Simulation summary

GGA-PBE run on NiCu intermetallic (P4/nmm) finished: volume = 11.4 A^3/atom
PET-OMat-S (machine-learned potential) run on HfTa intermetallic (Cmmm) finished: volume = 20.0 A^3/atom
Stillinger-Weber (force field) run on cadmium sulfide (CdS) (P63mc) finished: volume = 24.8 A^3/atom; vs expt.: CdS (F-43m): volume 24.81 Å³/atom (diffraction)
PBE+D3 run on BiPSe4 (Cmcm) finished: volume = 29.6 A^3/atom
MACE-MPA-0 (machine-learned potential) run on CrMnO3 (R-3) finished: volume = 10.6 A^3/atom
GGA-PBEsol run on CdSnSb2 (I-42d) finished: volume = 34.3 A^3/atom
MACE-MPA-0 (machine-learned potential) run on YFeO3 (R-3) finished: volume = 11.8 A^3/atom; vs expt.: YFeO3 (Pnma): volume 11.19 Å³/atom (diffraction)
r²SCAN run on In6GaSbAs6 (R3m), 0.5 GPa finished: volume = 28.3 A^3/atom
GGA-PBEsol run on rubidium scandium silver chloride (Rb2ScAgCl6) (P4/mmm) finished: volume = 27.2 A^3/atom
GGA-PBE run on GaHfAs2F (P-6m2) finished: volume = 21.2 A^3/atom
SevenNet-0+D3(BJ) (machine-learned potential) run on scandium lead tantalum oxide (ScPb2TaO6) (Amm2), +4.5% equibiaxial strain in (100) finished: volume = 14.7 A^3/atom
GGA-PBEsol run on indium lithium oxide (InLiO) (P-42m) finished: volume = 16.4 A^3/atom
r²SCAN run on Ba2SnPbO6 (Fm-3m), +2% biaxial strain in the (001) plane finished: volume = 15.4 A^3/atom
LDA run on ordered Ga0.75Al0.25N (P3m1), -0.5% equibiaxial strain in (0001) finished: volume = 10.8 A^3/atom
PET-OMAD-S (machine-learned potential) run on HgZn2SeTe2 (P3m1), +4.5% equibiaxial strain in (10-10) finished: volume = 29.6 A^3/atom
MACE-MPA-0 (machine-learned potential) run on K2GeAs2 (Ibam), +3% biaxial strain in the (001) plane finished: volume = 32.9 A^3/atom; vs expt.: unstrained K2GeAs2 (Ibam): volume 30.58 Å³/atom (diffraction)